Simulation summary

Within PBEsol, TiCoSi [P-62m] (-3% strain along [1-100], no Poisson relaxation) is found to have a DOS within ~0.2 eV of EF of 0.691 states/eV per atom.

Within PBEsol, Cu2PdSn [P21/m] (+1% equibiaxial strain in (001), other strain components zero) is found to have a DOS within ~0.2 eV of EF of 0.356 states/eV per atom, a strain-induced change in total energy of 2.515 meV per atom and a mean in-plane stress (negative in compression) of 2.966 GPa.

Within r2SCAN, PbGe [F-43m] is found to have a DOS within ~0.2 eV of EF of 0.140 states/eV per atom.

D03 Fe3Ga [Fm-3m] was studied in r2SCAN, where its DOS within ~0.2 eV of EF equals 0.950 states/eV per atom, its mean magnitude of the group velocity on the Fermi surface equals 2.893 10⁵ m/s, its degree of spin polarisation around EF equals -65.39 % and its largest atomic spin magnetic moment equals 2.666 μB. When it is measured, the ordered moment is 1.5 μB (for Fe, 298 K, site A).

B2 ruthenium monoaluminide (-0.75% isotropic strain within the (111) plane) was studied in PBEsol, where its DOS within ~0.2 eV of EF equals 0.767 states/eV per atom, its mean magnitude of the group velocity on the Fermi surface equals 5.726 10⁵ m/s, its strain-induced change in total energy equals 2.183 meV per atom and its mean in-plane stress (negative in compression) equals -3.448 GPa.

Within AM05, Mn3Co4 [R-3m] (-3% isotropic strain within the (0001) plane) is found to have a DOS within ~0.2 eV of EF of 1.409 states/eV per atom.

Within PBE, CuCo2Ni [P3m1] (at the lattice parameters of IrCo2Ni) is found to have a DOS within ~0.2 eV of EF of 0.859 states/eV per atom, a mean magnitude of the group velocity on the Fermi surface of 3.283 10⁵ m/s, a degree of spin polarisation around EF of -59.74 % and a largest atomic spin magnetic moment of 1.710 μB.

WRu2Co [P4/mmm] (on the lattice of TaRu2Co) was studied in PBE, where its DOS within ~0.2 eV of EF equals 0.880 states/eV per atom, its mean magnitude of the group velocity on the Fermi surface equals 3.883 10⁵ m/s, its degree of spin polarisation around EF equals -10.43 % and its largest atomic spin magnetic moment equals 0.238 μB.

Within vdW-DF-C09, α-titanium [P63/mmc] (-1.6% isotropic strain within the (0001) plane) is found to have a DOS within ~0.2 eV of EF of 1.033 states/eV per atom, a mean magnitude of the group velocity on the Fermi surface of 2.805 10⁵ m/s, a strain-induced change in total energy of 6.296 meV per atom and a mean in-plane stress (negative in compression) of -3.820 GPa.

Within LDA, VAu4 [I4/m] (+2.4% isotropic strain within the (110) plane) is found to have a DOS within ~0.2 eV of EF of 0.964 states/eV per atom, a degree of spin polarisation around EF of 72.98 %, a largest atomic spin magnetic moment of 1.805 μB, a strain-induced change in total energy of 10.39 meV per atom and a mean in-plane stress (negative in compression) of 3.999 GPa. In the lab, unstrained VAu4 (I4/m) shows an ordered moment of 1 μB (for V, pulsed-field magnetization).

CoNiSi4 [P4/mmm] (+1.5% strain along [001], no Poisson relaxation) was studied in PBE, where its DOS within ~0.2 eV of EF equals 0.212 states/eV per atom.

Within PBEsol, AuAg2Sn3 [Fmm2] (-2% uniaxial strain along [100]) is found to have a DOS within ~0.2 eV of EF of 0.344 states/eV per atom, a strain-induced change in total energy of 2.625 meV per atom and a uniaxial tensile stress (negative in compression) of -1.954 GPa.

TaWCr2P4 [Amm2] (at 3 GPa) was studied in rSCAN, where its DOS within ~0.2 eV of EF equals 0.382 states/eV per atom.

Within LDA, TiTa2Nb2Ru5 [P4/mmm] (+3% biaxial strain in the (001) plane, other dimensions held) is found to have a DOS within ~0.2 eV of EF of 1.039 states/eV per atom.

La3Pb [Pm-3m] was studied in LDA, where its DOS within ~0.2 eV of EF equals 1.321 states/eV per atom.

MgRuO3 [R-3] (at the lattice parameters of MgFeO3) was studied in PBEsol, where its DOS within ~0.2 eV of EF equals 0.764 states/eV per atom, its degree of spin polarisation around EF equals 9.11 % and its largest atomic spin magnetic moment equals 0.230 μB.